Compound; Space group; System; Functional; Remark; Result; expt.
rhombohedral Cr7Ti6; R-3m, no. 166; -; DFT-PBEsol; -; formation energy -0.04 eV/atom; -
MgGe2I6; C2/m; -; MS-PBEl; -; hole mass (harmonic mean over directions) 0.934 m_e; -
rhombohedral InAg4; R-3m, no. 166; -; AM05; doubtful: it includes the strain energy of another functional's geometry; formation energy 0.03 eV/atom; -
rhombohedral Pd4SrO8; R-3m, no. 166; under biaxial strain of +1.5% in the (0001) plane; DFT (r2SCAN); doubtful: the average over energy may be far from the value at the Fermi level itself, and can even change the other way; density of states within about 0.4 eV of the Fermi level 0.761 states/eV per atom; -
orthorhombic C5H5BrClN; Pca21, no. 29; at p = 0.5 GPa; HSE06+D3(BJ); -; electron effective mass 2.99 m_e; -
orthorhombic Sc2S2Te; Immm, no. 71; -; rev-vdW-DF2; -; electron effective mass 0.53 m_e; -
rock-salt indium phosphide; -; at p = 1 GPa; DFT-PBEsol; -; "density of states within about 0.2 eV of the Fermi level 0.523 states/eV per atom; mean Fermi velocity 7.578 10⁵ m/s; shear modulus (Hill average) 39.93 GPa; Young's modulus (Hill average) 104.4 GPa; elastic constant C11 180.6 GPa; elastic constant C12 44.72 GPa"; InP (F-43m) at ambient pressure: shear modulus 33 GPa, Young's modulus 89 GPa
Hf2Ge; I4/mcm; +1.5% uniaxial strain along [001]; hybrid DFT (HSE06); -; volume 19.5 Å³/atom; -
tetragonal AlTi4N4; I4/m, no. 87; -; DFT (r2SCAN); -; volume 10.3 Å³/atom; -
orthorhombic NiTaP; Pnma, no. 62; -; DFT (r2SCAN); -; formation energy -0.80 eV/atom; -
triclinic BiSn4Cu2Ni6Sb; P1, no. 1; -; PET-OMat-S (machine-learned potential); -; bulk modulus 99 GPa; -
tetragonal Ga2Ir2Cd; P4/mbm, no. 127; -; optB88-vdW; -; calculated band gap 0.00 eV; -
O; P41212; -; HSE06+D3(BJ); -; calculated band gap 4.09 eV; -
tetragonal Au4VTa7; I4mm, no. 107; -; hybrid DFT (HSE06); -; formation energy -0.13 eV/atom; -
PtCu3; Pm-3m; -; PET-OMat-S (machine-learned potential); -; volume 12.8 Å³/atom; -
tetragonal ZnSnPb2Te4; P4/mmm, no. 123; at p = 2 GPa; DFT-PBEsol; -; density of states within about 0.2 eV of the Fermi level 0.224 states/eV per atom; -
Co3Ru2Si5; C2/m; -; DFT-PBEsol; -; density of states within about 0.2 eV of the Fermi level 0.303 states/eV per atom; -
orthorhombic Ge2N2O; Imm2, no. 44; under biaxial strain of -1% in the (100) plane; DFT (LDA); -; volume 13.0 Å³/atom; unstrained Ge2N2O (Cmc21): volume 13.68 Å³/atom (diffraction)
orthorhombic Ti3C; Cmcm, no. 63; -; DFT (r2SCAN); -; volume 13.4 Å³/atom; -
tetragonal Sn4InPd; P4/mmm, no. 123; -; hybrid DFT (HSE06); -; volume 26.3 Å³/atom; -
cubic CaGeTe2; Fd-3m, no. 227; -; hybrid DFT (HSE06); -; "density 5.129 g/cm³; mean distance to the nearest neighbour 3.065 Å; lattice constant a 12.40 Å"; -
tetragonal GaNi4Sc5; P4/mmm, no. 123; -; DFT-PBEsol; -; formation energy -0.53 eV/atom; -
FeSiAl; I4mm; -; RPA@PBEsol; doubtful: it includes the strain energy of another functional's geometry; formation energy -0.24 eV/atom; -
orthorhombic potassium trisulfide; Cmc21, no. 36; -; DFT-PBEsol; -; static dielectric constant 7.7; -
tetragonal AuNi2CrN; P4/mmm, no. 123; -; DFT (r2SCAN); "not the ground state; doubtful"; bulk modulus 200 GPa; -
monoclinic AsSeI; C2/m, no. 12; -; DFT (LDA); doubtful: it includes the strain energy of another functional's geometry; formation energy -0.32 eV/atom; -
monoclinic Ru3Ge4; C2/m, no. 12; fixed Ni3Ge4 cell; DFT (r2SCAN); -; "mean distance to the nearest neighbour 2.360 Å; mean distance from the Ru site to its first shell of neighbours 2.488 Å"; -
tetragonal Al2CoNi; P4/mmm, no. 123; -; DFT-PBEsol; -; "density 6.180 g/cm³; mean distance to the nearest neighbour 2.465 Å; lattice constant a 4.033 Å; lattice constant c 2.835 Å; mean distance from the Ni site to its 8 nearest neighbours 2.465 Å"; -
trigonal MoVP2; P-3m1, no. 164; -; MS2; -; density of states within about 0.4 eV of the Fermi level 0.509 states/eV per atom; -
orthorhombic In3Nb5; Cmmm, no. 65; -; PET-OMAD-S (machine-learned potential); -; volume 18.6 Å³/atom; -
orthorhombic InZr6Hf; Amm2, no. 38; -1.6% uniaxial strain parallel to [001]; PET-OMat-S (machine-learned potential); -; volume 22.8 Å³/atom; -
phi-In2Ag; -; -1.5% uniaxial strain parallel to [001]; DFT (r2SCAN); doubtful: the k-mesh, or the interpolation on it, may be too coarse; "energy relative to the unstrained cell 1.156 meV/atom; uniaxial stress, positive in tension -0.641 GPa"; -